monoclinic CuFeNbO₆ (space group #4); r2SCAN+U; density: 4.94 g/cm³; energy relative to competing phases: 61 meV per atom; electronic density of states at the Fermi level N(E_F): 0.19 per eV per atom
cubic Mn₃SnB (space group #221); r2SCAN meta-GGA; shear elastic modulus: 62 GPa; elastic modulus (E): 145 GPa
rhombohedral InCrF₆ (space group #148); the RPA on formation and cohesion (on r2SCAN's orbitals); E_coh (RPA): 4.10 eV/atom
Fe3Pd2Pt (space group Cmmm); r2SCAN meta-GGA; magnetocrystalline anisotropy field from self-consistent r2SCAN calculations: 3.4 T; κ (magnetic hardness, r2SCAN, self-consistent): 1.07; (BH)max upper limit (r2SCAN, self-consistent): 445 kJ/m³; r²SCAN-calculated μ_0M_s: 1.49 T
B20 CoSi; r2SCAN meta-GGA; bulk modulus B: 247 GPa [observed: bulk modulus = 207 GPa]
orthorhombic NbBi₂Sb (space group #49); r2SCAN+rVV10; net magnetization: 0.00 μ_B/atom
triclinic Be₃Te₈SeO₁₆F₁₂ (space group #1); HSE06+D3; calculated lowest direct bandgap: 4.31 eV; density: 4.69 g/cm³; energy relative to competing phases: 67 meV per atom
rhombohedral BiRhO₃ (space group #161); r2SCAN meta-GGA; volume: 12.4 Å³/atom
rhombohedral La₂Th₃ (space group #166); r2SCAN+rVV10; heat of formation: 0.01 eV/atom
Co4Sn5 (space group C2/m), no spin; r2SCAN meta-GGA; heat of formation: 0.13 eV/atom
triclinic ZnBe₃P₂N₆ (space group #1); r2SCAN meta-GGA; shear elastic modulus: 161 GPa; elastic modulus (E): 389 GPa
columbite-type CdV₂O₆; r2SCAN meta-GGA; net magnetization: 0.00 μ_B/atom